Calculated properties

chalcopyrite CuInSe2 (I-42d) by r2SCAN => average phonon frequency 136 1/cm, Debye temp. (from avg. phonon frequency) 260 K, widest phononic band gap 17 1/cm, energy of zero-point lattice vibrations 25.2 meV atom⁻¹, specific heat at constant volume at 298 K 0.284 kJ/(kg K); vs observed: Debye temperature 243.7 K (polycrystal, from elastic constants, pulse-echo overlap sound velocities)